Calculations on cubic Cr3Ge in Pm-3n (-2% uniaxial strain along [110]) with r2SCAN yield an average volume per atom of 12 A^3/atom.
Calculations on trigonal ordered In0.5Ga0.5N in P3m1 with vdW-DF-C09 yield a lowest zone-centre optic mode frequency (negative when imaginary) of 101.2 cm-1.
Calculations on monoclinic YNbO4 in P2/c with PBE yield an orientationally averaged effective hole mass (harmonic average) of 1.755 mₑ.
With PBE+U, we obtain for tetragonal GdMn4B4 in P42/nmc a largest single-site spin moment (m_max) of 6.880 μB.
Calculations on rhombohedral Cu4CrF7 in R3m with PBE+U yield an a-axis length of 6.514 angstrom and a lattice parameter c of 14.56 angstrom.
With PBE, we obtain for rock-salt InN in Fm-3m (-0.75% biaxial strain in the (001) plane) an average volume per atom of 13 A^3/atom. In experiments on unstrained InN (P63mc), the volume is 15.39 Å³/atom (diffraction).
With r2SCAN, we obtain for trigonal Cu2CdSnO4 in P-31m a computed band gap of 0.0 eV.
With HSE06, we obtain for tetragonal ordered Hf0.5Zr0.5O2 in P-4m2 a computed band gap of 6.0 eV.
Calculations on monoclinic ordered CuIn0.75Ga0.25O2 in P2/m with r2SCAN+D3(BJ) (remark: doubtful: it includes the strain energy of another functional's geometry) yield a formation energy of -1.4 eV per atom.
Calculations on hexagonal ordered MoS0.5Se1.5 in P-6m2 with PBE+D3(BJ) yield a formation energy of -0.8 eV per atom.
With AM05, we obtain for trigonal GeTiO4 in P312 (+0.5% biaxial strain in the (0001) plane) a me* of 1.68 mₑ.
With PBEsol, we obtain for trigonal Cd3SeTe2 in P3m1 a G_VRH of 14.37 GPa, a Young's modulus E in the Hill approximation of 38.88 GPa, an elastic tensor component C11 of 67.20 GPa, an elastic tensor component C12 of 34.04 GPa and an elastic tensor component C13 of 30.64 GPa.